First-principles data

DFT (r2SCAN) gives B3PAsSb (Cm, no. 8) (uniaxial [100] strain of +1.6%) a calculated lowest direct bandgap of 1.149 eV.

HSEsol+SOC predicts that Li3ReO4 (I-42m, no. 121) (pressurized to 5 GPa) has a calculated lowest direct bandgap of 1.840 eV.

DFT (LDA) predicts that Sc2Hf2O7 (Fd-3m, no. 227) has a calculated lowest direct bandgap of 2.050 eV.

hybrid DFT (HSE06) predicts that LiSrAs (P6_3/mmc, no. 194) has a calculated lowest direct bandgap of 1.939 eV and a median optical excitation energy of 4.415 eV.

PBE0 gives ZrS2 (R-3m, no. 166) (-1% biaxial strain parallel to (0001)) a calculated lowest direct bandgap of 3.188 eV.

HISS+SOC predicts that Hg3Se2Cl2 (I2_13, no. 199) (at the lattice parameters of Hg3Te2Cl2) has a calculated lowest direct bandgap of 3.347 eV. When unstrained Hg3Se2Cl2 (I213) is measured, the band gap is 3.2 eV (diffuse reflectance).

evGW0@r²SCAN gives LaYNb2O8 (I-4) a calculated lowest direct bandgap of 6.276 eV.

hybrid DFT (HSE06) gives Li7TaO6 (R3) (-2.4% uniaxial strain along [0001]) a calculated lowest direct bandgap of 6.342 eV.

hybrid DFT (HSE06) gives K2CsOBr (P4/mmm, no. 123) a calculated lowest direct bandgap of 1.563 eV.

DFT (r2SCAN) predicts that CsAsH2 (Cm) has a calculated lowest direct bandgap of 2.079 eV.

HSE06+D3(BJ) gives α-NSe a calculated lowest direct bandgap of 2.917 eV.

hybrid DFT (HSE06) gives ZnO (P3m1, no. 156) (ε_biax = +2.4% in the (0001) plane, all other strains zero) a calculated lowest direct bandgap of 2.314 eV, an energy relative to the unstrained structure of 13.76 meV/atom and an average in-plane stress (σ_xx + σ_yy)/2 (tensile > 0) of 7.339 GPa. In the lab, unstrained ZnO (P63mc) shows a band gap of 3.2 eV (300 K).